Computed values

Formula	Space group	System	Functional	Cell volume per atom [Å^3/atom]	lab value
Ge3SSe2Y6	C2/m	(001) plane strained biaxially by -0.75%	SevenNet-l3i5 (machine-learned potential)	24.8	-
Ca2CuRh3	R-3m	-	PET-OMat-S (machine-learned potential)	17.7	-
zincblende MgSe	-	(001) plane strained biaxially by +1.6%	vdW-DF-C09	26.9	-
Ag2Y3	Cmmm	-	SOGGA	25.2	-
SnSi3	Cmcm	-	SevenNet-l3i5 (machine-learned potential)	23.7	-
GaInSe2	P3m1	P = 1.5 GPa	vdW-DF3-opt1	25.3	-
Li2Na2O4Zr	C2/m	-	MACE-MPA-0 (machine-learned potential)	12.6	-
CaHf2N4Sr	P4mm	(001) plane strained biaxially by +1.6%	r2SCAN+D3(BJ)	16.3	-
HfK2O6Te	Fm-3m	-	LDA+U	12.5	-
O2Ti-II	-	-	rigid-ion Morse (force field)	10.4	O2Ti (P42/mnm): volume 10.41 Å³/atom (diffraction)
IrRu	R-3m	-	DFT (PBEsol)	13.7	-
HfIn3Zr2	P4/mmm	-	DFT (r2SCAN)	21.7	-